TiSn2NbS8 (P3m1) by HSE06+D3(BJ) → volume 19.8 Å³/atom
Pb4Hg3S6Se (R3m) by GGA-PBEsol → volume 30.5 Å³/atom
Rb4IrO4 (C2/m) by MACE-MPA-0+D3(BJ) (machine-learned potential) (remark: without LO-TO splitting) → top optical phonon 641 cm-1
CeAu2Si2 (I4/mmm) by r²SCAN → volume 19.1 Å³/atom; vs lab value: volume = 18.89 Å³/atom (diffraction)
HfTa2W8 (C2/m), -0.75% uniaxial strain along [001] by PET-OMat-S (machine-learned potential) → volume 16.8 Å³/atom
SrWO4 (I41/amd) by HSE → elastic constant C33 138.9 GPa, elastic constant C44 23.02 GPa, Poisson's ratio (Hill average) 0.336, longitudinal speed of sound in a polycrystal 4.197 km/s, transverse speed of sound in a polycrystal 2.084 km/s, elastic Debye temperature 270.2 K
CoFe7 (Fm-3m) by HSE → density of states within about 0.2 eV of the Fermi level 0.645 states/eV per atom, spin polarisation near the Fermi level -63.54 %, largest spin moment on one atom 3.177 μB
SrAgAs (P63/mmc) by r²SCAN (remark: doubtful: the gap is so narrow that the bands may be crossed or inverted) → computed band gap 0.10 eV
Sb2S2Se (Immm) by HSE → computed smallest direct gap 0.334 eV; vs lab value: Sb2S2Se (alloy, Pnma): band gap = 1.42 eV (film, optical transmission)
WNb2 (P-1), constrained to the WMo2 lattice by GGA-PBEsol → density of states within about 0.2 eV of the Fermi level 0.792 states/eV per atom
Zr3Pd2Ni2P4 (Pm) by HSEsol → computed band gap 0.00 eV
CaV2O5 (Pmmn) by r²SCAN (remark: not the ground state) → energy of formation -2.94 eV/atom
BaAu2AlGa (Pmm2) by r²SCAN → longest distance from Au to its first shell of neighbours 2.714 Å
C6H2Cl2O4 (P21/c), at 3 GPa by HSE06+D3(BJ) → computed band gap 1.83 eV
C4H12I4N2 (P-1), P = 3 GPa by HSE06+D3 → longest distance from H to its first shell of neighbours 1.090 Å, change in volume -16.13 %
Ti3ZrBi2P2 (P-6m2), P3m1 site ordering, fraction of unlike pairs = 23% by r²SCAN (remark: doubtful: a label or description may not fit the structure that was computed) → density of states within about 0.4 eV of the Fermi level 0.484 states/eV per atom, energy relative to the P3m1 order with 27% unlike pairs 1.782 meV/atom